crystal; space group; system; functional; result; experiment
Fe2 In1 Y2; Cmmm, No. 65; (010) biaxial strain, ε = -0.8%; HSE06; calculated bandgap 0.00 eV; -
As1 Mg1 P1 Pd5 Y1; P4mm, No. 99; -; r²SCAN; E_f -0.84 eV atom⁻¹; -
La2 Ni1 O6 Sn1; P4/mmm, No. 123; -; revTPSS; "average DOS within approximately ±0.2 eV of the Fermi level 0.097 states/eV per atom; spin polarization ratio near the Fermi energy -49.83 %"; -
NiAs-type aluminium arsenide; P63/mmc, No. 194; -; HSE12s; average volume per atom 17.8 A^3/atom; AlAs (F-43m): volume 22.67 Å³/atom (diffraction)